Computed values

As4Sn3 (No. 215), pressurized to 2 GPa; GW (G0W0 from PBEsol); theoretical band gap 0.87 eV
GeS3Sn (No. 14); DFT-HSE06; theoretical band gap 2.22 eV [lab value: band gap 2.23 eV]
Au2CuPbSe4 (No. 121); DFT-PBEsol; theoretical band gap 0.00 eV
C2H6Mg (No. 14); DD-RSH-CAM; theoretical band gap 6.53 eV
CuGa2S2Sb (No. 119); DFT-HSE06; theoretical band gap 0.36 eV
Au3BrCl2Te6 (No. 1); DFT-PBEsol; theoretical band gap 0.00 eV
GeNaP (No. 160); DD-r2SCANH; theoretical band gap 1.40 eV
SnO (tin(II) oxide) (No. 62); sX-LDA; theoretical band gap 1.88 eV [lab value: SnO (P4/nmm): band gap 0.7 eV]
As4Ga4In3Sb3 (No. 160), -1% isotropic strain within the (10-10) plane; DFT-HSE06; theoretical band gap 0.00 eV
IrPtCuAl6 (P4mm); TASK; theoretical band gap 0.00 eV
Al5AsIn2P6 (No. 160), (11-20) plane strained biaxially by +1.5%, remaining dimensions unchanged; DFT-HSE06; theoretical band gap 1.96 eV
LaOS2Sc (No. 129); DFT-HSE06; theoretical band gap 0.84 eV
AsK2PSi (No. 46), -1.6% [001] uniaxial strain; DFT-r2SCAN; theoretical band gap 1.44 eV
ScAlO3 (scandium orthoaluminate) (No. 11); r2SCAN+D3(BJ); theoretical band gap 5.46 eV
AgCs2CuTe2 (No. 187); DFT-HSE06; theoretical band gap 1.31 eV
Ag6CaGe2 (No. 123); DFT-HSE06; theoretical band gap 0.00 eV
GeSi (No. 156); evGW@r2SCAN; theoretical band gap 1.09 eV [lab value: Si0.5Ge0.5 (alloy, amorphous): optical gap 1.45 eV (film, hydrogenated a-Si,Ge:H, about 50 at.% Ge, glow discharge, Tauc plot)]
BiSbSc2Se6 (No. 8), applied [001]–[010] shear of +4.5%; MVS (remark: doubtful: the k-points may have missed a band edge, or a crossing of bands); theoretical band gap 1.45 eV
Bi2S2Sb (No. 12), +1.5% isotropic strain within the (001) plane; DFT-HSE06; theoretical band gap 0.73 eV
H2NTl (No. 11), +0.5% isotropic strain within the (001) plane; vdW-DF2; theoretical band gap 0.78 eV
GdCoPbSi2 (Aem2), at 5 GPa; DFT-PBEsol; theoretical band gap 0.00 eV
Hf4RuRh (P4/mmm); DFT-HSE06; theoretical band gap 0.00 eV
InSbTeZn (No. 160); optPBE-vdW; theoretical band gap 0.00 eV
GeMoSi2Ti4 (No. 44), +1.2% isotropic strain within the (001) plane; OFR2; theoretical band gap 0.00 eV